{"formula": "monoclinic Br2 Pt1 Te1", "sg": "P21/m", "xc": "r²SCAN+rVV10", "hole effective mass m_h* harmonically averaged over directions [m_0]": 1.627}
{"formula": "orthorhombic Ni1 Si1", "sg": "Pmmn", "experiment": "Ni1 Si1 (Pnma): volume 12.09 Å³/atom (diffraction)", "xc": "PBEsol", "volume per atom [A^3/atom]": 11}
{"formula": "Pb4ZnSe2Te3", "sg": "R3m", "xc": "HSE06", "remark": "without LO-TO splitting", "highest-frequency Γ mode without LO–TO splitting [cm-1]": 148}
{"formula": "monoclinic Bi2O3", "case": "+0.8% equibiaxial strain in (001)", "experiment": "unstrained Bi2O3 (P21/c): static permittivity 18.2 (298 K, at 2 MHz)", "xc": "r2SCAN", "ε(0)": 31}
{"formula": "tetragonal Ag1 Al3 Co2", "sg": "P4/mmm", "xc": "r2SCAN", "cell length a [Å]": 2.813, "length of lattice vector c [Å]": 9.787, "volumetric mass density [g/cm³]": 6.575, "average nearest-neighbor distance [Å]": 2.500, "average distance between Ag and its 14 nearest neighbours [Å]": 2.922}
{"formula": "cubic Ca1 Ga1 In1 La1", "sg": "F-43m", "xc": "r2SCAN", "volume per atom [A^3/atom]": 28}
{"formula": "InGaTe3", "sg": "Cmc21", "xc": "rVV10", "E_form [eV/atom]": -0.2}
{"formula": "cubic ordered SrBr0.25Cl1.75", "sg": "P-43m", "xc": "LDA", "theoretical band gap [eV]": 4.5}